DFT results

formula & space group & functional & remark & result & experimental value \\
\hline
BeHg4Se5 & I-4, #82 & PET-OMAD-S (machine-learned potential) & - & formation enthalpy -0.31 eV atom⁻¹ & - \\
La2Ag4ZnIn3 & Amm2 & r2SCAN & without LO-TO splitting & highest Γ-point phonon frequency 218 cm-1 & - \\
α-gallium(II) telluride & - & rVV10 & without LO-TO splitting & highest Γ-point phonon frequency 261 cm-1 & highest zone-centre phonon = 284 cm⁻¹ (Raman scattering) \\
MgHg2ZnSe4 & P-42m & PBEsol & doubtful: the gap is so narrow that the bands may be inverted & m_h* (harmonic average over directions) 0.082 mₑ & - \\